formula	space group	system	theory	remark	result	experiment
KNaTe	Pnma	(001) surface, 18.8 Å film	BLYP	-	electron affinity (EA) 1.06 eV	-
Sn2SiGeO8	Immm	-	PBE	-	CBM effective mass 0.18 mₑ	-
intermetallic Co2NiFe	P4/mmm	-	PET-OMat-S (machine-learned potential)	-	volume per atom 11.0 Å^3/atom	-
beta-SnF2	P212121	(001) surface, 12.3 Å film	PET-MAD-S 1.6 (machine-learned potential)	-	surface energy σ 0.12 J m⁻²	-
Cs	P63/mmc	(0001) surface plane, 8.8-Å-thick slab	r2SCAN+D3(BJ)	doubtful: it includes the strain energy of another functional's geometry	surface energy σ 0.07 J m⁻²	-
Ti3F6Br4Cl2	C2/m	-	optB88-vdW	-	hole effective mass (harmonic mean over directions) 1.420 mₑ	-
PbSnSeTe	R3m	(11-20) surface plane, 4.5-Å-thick slab	LDA	-	IP 4.86 eV	-
intermetallic ZrGa3	I4/mmm	(100) surface plane, 9.7-Å-thick slab	r2SCAN+rVV10	-	calculated band-gap energy 0.00 eV	-
Zr3TiGe4Si4	C222	-	PBEsol	-	volume per atom 16.4 Å^3/atom	-
Eu3Zn6AsP5	P31m	-	PBEsol	doubtful	average DOS within approximately ±0.4 eV of the Fermi level 0.540 states/eV per atom; spin polarisation near the Fermi level 75.19 %	-
GeSnSTe	R3m	-	PBE	-	lattice constant a 4.173 Å; lattice parameter c 21.50 Å; crystallographic density Dx 5.395 g/cc; average nearest-neighbor distance 2.804 Å; smallest interatomic separation 2.757 Å	-
magnesium tantalum oxide MgTa2O6	Amm2	-	PBEsol	doubtful	average distance from Ta to the nearest atom 1.768 Å	-
In2Ga4P5As	Pm	point defect Ga_In^0 (next to 2 As and 2 P), periodic cell with 24 atoms	PBEsol	-	calculated widest DOS gap near the Fermi level EF 0.804 eV; calculated HOMO-LUMO gap 0.804 eV	-
ordered TiSi0.5Ge0.5	P-6m2	(11-20) surface plane, 3.5-Å-thick slab	LDA	doubtful: it includes the strain energy of another functional's geometry	surface energy σ 1.74 J m⁻²	-
nickel arsenide NiAs	-	(11-20) film, thickness: approx. 7 Å	PBE	-	lattice constant a 5.040 Å; b-axis lattice constant 6.334 Å; average nearest-neighbor distance 2.358 Å; thickness between the outermost atoms 5.580 Å	-
HfZrSe2Te2	Pm	-	PET-OMat-S (machine-learned potential)	doubtful: it includes the strain energy of another functional's geometry	formation enthalpy -1.08 eV per atom	-
BP	R-3m	-	PBE	-	volume per atom 11.8 Å^3/atom	BP (F-43m): volume = 11.77 Å³/atom (diffraction)
intermetallic TaCo3	-	(0001) film, ~10 Å thick, outermost Co replaced by Al	PBE	doubtful	work function Φ 4.05 eV	-
ordered Ge2.5Si0.5C	P3m1	(11-20) surface plane, 9.0-Å-thick slab	PBE	doubtful: it includes the strain energy of another functional's geometry	surface energy σ 0.49 J m⁻²	-
C14 Mg2Y	P63/mmc	(10-10) surface plane, 5.2-Å-thick slab	r²SCAN	-	work function Φ 3.45 eV	-
tungsten ruthenium silicide WRuSi	P31m	point defect W_Si^0 (3-fold site), periodic cell with 27 atoms	rev-vdW-DF2	doubtful: the average over energy may be far from the value at the Fermi level itself, and can even change the other way	average DOS within approximately ±0.4 eV of the Fermi level 0.790 states/eV per atom	-
scandium vanadium nitride Sc2VN3	P-3m1	-	PBE	-	volume per atom 10.4 Å^3/atom	-
Zn2Sn2AsP3	C2	-	optB86b-vdW	doubtful: it includes the strain energy of another functional's geometry	formation enthalpy -0.18 eV per atom	-
ferroelectric NaNO2	-	-	PBE+D2	-	calculated band-gap energy 2.46 eV	optical gap = 3.14 eV (single crystal, 298 K, approximate, optical absorption edge)
CoPd	R-3m	-	PBE	-	average DOS within approximately ±0.4 eV of the Fermi level 1.138 states/eV per atom; spin polarisation near the Fermi level -71.40 %; largest local magnetic moment (spin contribution) 1.919 Bohr magnetons	Co0.5Pd0.5 (alloy, Fm-3m): ordered moment = 1.97 μB (for Co, magnetic diffuse neutron scattering)
LuAl2GaO6	Cm	-	PBE	-	LuGa3O6–LuAl3O6 mixing energy (Cm endmembers as reference) -4.811 meV atom⁻¹	-
ordered Ge1.5Si1.5N4	Pm	point defect Al_Si (site 2 of 3), substitution level 1/6	PBEsol	-	ΔE_sub 1.36 eV	-
C40 TaSi2	P6222	-	r2SCAN+rVV10	doubtful: it includes the strain energy of another functional's geometry	formation enthalpy -0.47 eV per atom	formation enthalpy = -27.9 kcal/mol (298 K)
intermetallic TaV4Cr	F-43m	-	PBEsol	-	average DOS within approximately ±0.4 eV of the Fermi level 0.744 states/eV per atom	-
BiSb3Se4Te2	Pm	-	SCAN	-	CBM effective mass 0.12 mₑ	-
face-centered cubic Ag	-	-	SCC-DFTB (tight binding)	-	volume per atom 19.3 Å^3/atom	volume = 17.06 Å³/atom (diffraction)
Si2CGe	R3m	-	rSCAN	-	average DOS within approximately ±0.4 eV of the Fermi level 0.204 states/eV per atom	-